{"formula": "cubic Br4GeSr4", "sg": "P-43m, no. 215", "xc": "PET-OMat-S (machine-learned potential)", "E_f [eV atom⁻¹]": -1.5}
{"formula": "C15 TiCo2", "sg": "Fd-3m", "case": "+3% uniaxial strain along [001], other dimensions held", "xc": "EAM (force field)", "total energy per atom referenced to zero strain [meV/atom]": 7.994, "σ (uniaxial, tension positive) [GPa]": 6.201}
{"formula": "hexagonal Ag2CuSn3", "sg": "P6_3/mmc, no. 194", "xc": "PBE+SOC", "DOS near EF (about ±0.4 eV) [states/eV per atom]": 0.348}
{"formula": "tetragonal BaCaNb2O6", "sg": "P4/mmm, no. 123", "xc": "DFT-PBEsol", "V/N [Å³/atom]": 13}
{"formula": "monoclinic NaSi", "sg": "C2/c, no. 15", "experiment": "volume = 24.23 Å³/atom (293 K, diffraction)", "xc": "DFT-PBEsol", "V/N [Å³/atom]": 23}
{"formula": "trigonal Nb2S3Se", "sg": "P-3m1, no. 164", "xc": "GFN1-xTB (tight binding)", "V/N [Å³/atom]": 17}
{"formula": "orthorhombic HfO4Zr", "sg": "Cmmm, no. 65", "case": "shear strain of +4.5% between the [100] and [010] directions", "xc": "GW (G0W0 from PBE)", "calculated direct gap Eg,dir [eV]": 5.180}
{"formula": "Pb2STe", "sg": "C2/m", "xc": "DFT-PBEsol", "E_f [eV atom⁻¹]": -0.4}